* Mg6SSe5 (P3m1): DFT (PBEsol) enthalpy of formation -1.25 eV/atom
* SnO2 (P3221): DFT (PBEsol) elastic tensor component C11 13.36 GPa, elastic tensor component C12 12.85 GPa, elastic tensor component C13 7.55 GPa, elastic tensor component C33 41.28 GPa, elastic tensor component C44 1.41 GPa
* tetragonal PbTiO₂Te (I4mm, tetragonal): MACE-MPA-0 (machine-learned potential) (remark: doubtful: it relaxed to a cell whose proportions differ from the given one's by over 8%) cell volume per atom 18.5 Å^3/atom
* copper aluminum telluride (CuAlTe₂), two-dimensional structure, +1.5% in-plane uniaxial strain perpendicular to the shortest lattice vector: DFT (PBEsol) (remark: doubtful) directional harmonic mean hole mass ⟨1/mh*⟩⁻¹ 0.363 m_e
* CsCl-type cobalt monosilicide: PET-OMat-S (machine-learned potential) cell volume per atom 10.8 Å^3/atom
* trigonal HfSnS₄ (P3̄m1, trigonal): rev-vdW-DF2 a 3.647 Å, unit-cell parameter c 11.72 Å, mass per unit volume 5.233 g/cm3, mean NN distance 2.567 Å
* rhombohedral BeAg₄O₆ (R3̄m, rhombohedral): rSCAN (remark: doubtful: the gap is so narrow that the bands may be crossed or inverted) computed lowest direct band-gap energy E_dir 0.235 eV
* trigonal InBSb₂ (P3m1, trigonal): DFT-LDA computed band gap Eg 0.00 eV
* tetragonal Sr₂ZrHfO₆ (P4/mmm, tetragonal), at 4 GPa: revPBE average electron effective mass 0.50 m_e
* monoclinic molybdenum triselenide (MoSe₃) (P2₁/m, monoclinic): rVV10 (remark: doubtful: the gap is so narrow that the bands may be crossed or inverted) computed lowest direct band-gap energy E_dir 0.166 eV
* orthorhombic magnesium metasilicate (MgSiO₃) (Pbcn, orthorhombic), +2.4% (001) biaxial strain: DFT-LDA average electron effective mass 0.43 m_e
* trigonal GeC₅ (P3m1, trigonal), +2.4% (0001) biaxial strain: r2SCAN meta-GGA cell volume per atom 8.1 Å^3/atom
* hexagonal Rh₂Al₅ (P6₃/mmc, hexagonal): DFT (PBEsol) average DOS within approximately ±0.4 eV of the Fermi level 0.173 states/eV per atom
* 3R-molybdenum(IV) sulfide (R3m, rhombohedral): GFN1-xTB (tight binding) (remark: doubtful: it relaxed to a cell whose proportions differ from the given one's by over 8%) cell volume per atom 17.8 Å^3/atom; vs experimental value: volume 17.73 Å³/atom (diffraction)
* cubic Ti₄Co₇Ge₆ (Im3̄m, cubic), at 4.5 GPa: PET-OMat-S (machine-learned potential) cell volume per atom 12.9 Å^3/atom
* rhombohedral Mg₂BVO₆ (R3, rhombohedral): DFT (PBE) computed band gap Eg 2.93 eV
* monoclinic CuAl₃ (C2/m, monoclinic): PET-OMAD-S (machine-learned potential) GH 34.63 GPa, Young's modulus (Voigt–Reuss–Hill average) 92.22 GPa, ν_VRH 0.331, aggregate compressional wave velocity VP 5.803 km s⁻¹, transverse wave speed cT in a polycrystalline solid 2.914 km s⁻¹, Debye temperature (elastic) 397.1 K
* trigonal ordered In₀.₅Al₀.₅Sb (P3m1, trigonal), lattice fixed to that of GaAlSb₂: DFT (PBEsol) (remark: doubtful) average electron effective mass 0.13 m_e
* orthorhombic InAl₅As₆ (Pmm2, orthorhombic): vdW-DF-C09 directional harmonic mean hole mass ⟨1/mh*⟩⁻¹ 0.376 m_e
* tetragonal ordered Sc₀.₇₅In₀.₂₅N (I4/mmm, tetragonal): DFT (PBEsol) cell volume per atom 11.5 Å^3/atom
* WMoTe4, sheet: HSE06@PBE EA 3.21 eV
* monoclinic SnSi₁₁ (Cm, monoclinic): GFN1-xTB (tight binding) computed lowest direct band-gap energy E_dir 0.610 eV
* hcp chromium metal (P6₃/mmc, hexagonal): DFT (PBE) (remark: doubtful) energy relative to bcc 407.2 meV per atom
* monoclinic ordered Ge₁.₅Si₁.₅N₄ (Pm, monoclinic): DFT (PBEsol) average electron effective mass 0.38 m_e
* Ca2HfSnO6 (P4/mmm): HSE06@PBE computed lowest direct band-gap energy E_dir 5.009 eV
* rhombohedral ordered Ge₀.₂Si₀.₈C (R3m, rhombohedral): GFN1-xTB (tight binding) cell volume per atom 11.5 Å^3/atom
* hexagonal AgRu (P6̄m2, hexagonal): MACE-MPA-0 (machine-learned potential) cell volume per atom 15.7 Å^3/atom
* chalcopyrite zinc tin diarsenide: HSE06 hybrid DFT computed lowest direct band-gap energy E_dir 0.591 eV; vs experimental value: band gap 0.73 eV
* ScTe₃, two-dimensional structure: PET-OMat-S (machine-learned potential) wavenumber of the lowest-lying optical phonon at the Brillouin zone centre (negative if imaginary) 20.91 cm^-1
* cotunnite (lead dichloride), +1.5% (010) biaxial strain: PBE0@PBE computed band gap Eg 5.54 eV; vs experimental value: unstrained PbCl2 (orthorhombic, Pnma): band gap 4.88 eV (298 K)
* MgZnO2 (P-4m2), -1.5% biaxial strain in the (001) plane: PBE+U+D3(BJ) orientationally averaged electronic relative permittivity εr,∞ 3.692
* double perovskite Cs₂InSbBr₆, -2% (111) biaxial strain: DFT (PBEsol) elastic strain energy 1.643 meV per atom, half-trace of the in-plane stress tensor (compression negative) -0.321 GPa